Simulation summary

compound	symmetry	experimental value	functional	result
α-Zn3BO7P	-	-	DFT-r2SCAN	average electron effective mass 0.45 mₑ
MnCrS4 (manganese chromium sulfide)	C2/m, no. 12	-	r2SCAN+rVV10	first-neighbor distance r(Mn–S) 2.34 Å; first-neighbor distance r(Cr–S) 2.36 Å
Sr2ZrPt4Sn3	P-4m2	-	DFT-r2SCAN	volume 23 Å³ per atom
intermetallic SrAgZnGa2	I-4m2, no. 119	-	DFT-r2SCAN	absorptive part of the interband relative permittivity at 0.5 eV 55; absorptive part of the interband relative permittivity at 0.75 eV 24; absorptive part of the interband relative permittivity at 1 eV 15; absorptive part of the interband relative permittivity at 1.25 eV 15; absorptive part of the interband relative permittivity at 1.5 eV 15; absorptive part of the interband relative permittivity at 2 eV 16
intermetallic MnRh3Zn2	Cmmm, no. 65	-	DFT-r2SCAN	elastic stiffness constant C11 330 GPa; elastic stiffness constant C12 87.3 GPa; elastic stiffness constant C13 152 GPa; elastic stiffness constant C22 326 GPa; elastic stiffness constant C23 150 GPa; elastic stiffness constant C33 266 GPa
ordered K0.5Li0.5ZnBr3	C2/c, no. 15	-	r2SCAN+rVV10	m_h* (17° from a) 2.7 mₑ; hole eff. mass (17° from ab-plane normal) 7.0 mₑ; m_h* along b 31 mₑ
CaCoO3 (calcium cobalt oxide)	P-1, no. 2	-	r2SCAN+U	volume 11 Å³ per atom
KLiZnH4 (potassium lithium zinc hydride)	P6_3, no. 173	-	DFT-r2SCAN	average QTAIM atomic volume of K 22.0 Å^3; average QTAIM atomic volume of Li 3.9 Å^3; average QTAIM atomic volume of Zn 17.9 Å^3; average QTAIM atomic volume of H 13.3 Å^3
Pd8BiSb2 (palladium bismuth antimonide)	P-1, no. 2	-	DFT-r2SCAN	size of the Sb NMR quadrupolar coupling C_Q 127 MHz; max. NQR freq. (Sb) 35.6 MHz
Ti4CrLaBa4O15	Cmmm, no. 65	-	r2SCAN+U shifted to the HSE06 gap	energy at which direct absorption first reaches 1 per micrometre 3.06 eV; calculated absorption threshold measured from the band-gap energy 0.12 eV; energy at which direct absorption first reaches 10 per micrometre 4.02 eV; direct optical absorption coefficient α at λ = 589 nm 0.00 per μm; ideal solar cell efficiency η (thickness L = 0.5 μm, direct absorption) 3.5 %
intermetallic Ca2Mg5Zn4	Immm, no. 71	-	DFT-r2SCAN	reflectance at 450 nm 74 %; reflectance at 550 nm 77 %; reflectance at 633 nm 78 %; reflectance at 650 nm 78 %
MgFe2F6 (magnesium iron fluoride)	Pnnm, no. 58	-	r2SCAN+U shifted to the HSE06 gap	refractive index n along [100] at λ = 589 nm 1.46; refractive index along the b axis at 589 nm 1.49; refractive index along the c axis at 589 nm 1.48
TlCaErBr6 (thallium calcium erbium bromide)	P-31c, no. 163	-	r2SCAN+rVV10 shifted to the HSE06 gap	n_∞ 1.86; electronic part of the relative permittivity (ε_el) 3.48; refractive index n (λ = 589 nm) 1.91; Δn (long-wavelength limit) 0.007; optical birefringence at 589 nm 0.006; Abbe number 25
Fr3LiF4 (francium lithium fluoride)	C2/m, no. 12	-	DFT-r2SCAN	volume 24 Å³ per atom
Sr2Au7In2	C2/m	-	DFT-r2SCAN	free-carrier plasma frequency 4.98 eV; root mean square (RMS) electron velocity on the Fermi surface 8.13 ×10⁵ m/s; ρ_0 × λ 17.2 ×10⁻¹⁶ Ω m²; ħω_p,min 3.91 eV; highest plasma frequency ω_p in any direction 5.81 eV; resistivity scaling figure of merit ρλ for the best axis 13.3 ×10⁻¹⁶ Ω m²
La4PTe3	R-3m	-	r2SCAN+rVV10	calculated E_gap with SO coupling 0.00 eV
intermetallic SrMg3Rh	Pm-3m, no. 221	-	DFT-r2SCAN	⟨q_Bader⟩(Sr) 1.28 e; ⟨q_Bader⟩(Mg) 1.17 e; ⟨q_Bader⟩(Rh) -4.79 e
Cs2US2Br4	C2/m	-	r2SCAN+rVV10	energy spacing of the two uppermost valence bands 0.00 eV
MgNiSi3	Cmmm	-	DFT-r2SCAN	volume 15 Å³ per atom
intermetallic La3Ir2Ga3	C2/m, no. 12	-	DFT-r2SCAN	absorptive part of the interband relative permittivity at 3 eV 12; absorptive part of the interband relative permittivity at 5 eV 8.5
LaAu2Ge2 (lanthanum gold germanide)	I4/mmm, no. 139	-	DFT-r2SCAN	smallest germanium–germanium separation d_min 2.47 Å; first-neighbor distance r(Au–Ge) 2.63 Å; first-neighbor distance r(La–Ge) 3.39 Å
intermetallic La3Ru	Pnma, no. 62	-	DFT-r2SCAN	first-neighbor distance r(La–Ru) 2.50 Å
beta-Mn-type Re2Mo3C	-	-	DFT-r2SCAN	formation energy per atom 0.0 eV/atom
RbYS2 (rubidium yttrium sulfide)	R-3m, no. 166	RbYS2 (R-3m): band gap 4.04 eV (doped, band edge in photoluminescence excitation)	GW (G0W0@r2SCAN)	calculated minimum direct band gap 4.80 eV; VBM quasiparticle weight Z 0.78; quasi-particle pole strength at the conduction band bottom 0.81; calculated E_gap with SO coupling 4.02 eV; calculated direct band gap with SOC 4.76 eV
La4AgTe2Se	P2/m	-	r2SCAN+rVV10	volume 32 Å³ per atom
ScInSnF6 (scandium indium tin fluoride)	P3m1, no. 156	-	r2SCAN+rVV10	size of the In NMR quadrupolar coupling C_Q 139 MHz; max. NQR freq. (In) 23.1 MHz; zz component of the Sn electric-field-gradient tensor in its principal axis system -20.0 ×10²¹ V/m²; quadrupole asymmetry parameter for tin 0.00
intermetallic Ba3Sn2	P4_32_12, no. 96	-	DFT-r2SCAN	volume 40 Å³ per atom
ScSbSe3	P2_1/m, no. 11	-	r2SCAN+rVV10	⟨q_Bader⟩(Sc) 1.79 e; ⟨q_Bader⟩(Sb) 1.03 e; ⟨q_Bader⟩(Se) -0.94 e
Na3CrV3S8 (sodium chromium vanadium sulfide)	R3m, no. 160	-	DFT-r2SCAN	volume 19 Å³ per atom
Ti6IrN (titanium iridium nitride)	P-1, no. 2	-	DFT-r2SCAN	electronic density of states at the Fermi level N(E_F) 0.65 per eV per atom
intermetallic Fe4Al3	I4/mmm, no. 139	-	DFT-r2SCAN	absorptive part of the interband relative permittivity at 0.5 eV 71; absorptive part of the interband relative permittivity at 0.75 eV 59; absorptive part of the interband relative permittivity at 1 eV 46; absorptive part of the interband relative permittivity at 1.25 eV 36; absorptive part of the interband relative permittivity at 1.5 eV 32; absorptive part of the interband relative permittivity at 2 eV 18
intermetallic YCuAg	P2_1/c, no. 14	-	DFT-r2SCAN	spectral width of the hyperbolic regime 0.00 eV; average interband ε₂ between 800 and 2500 nm 45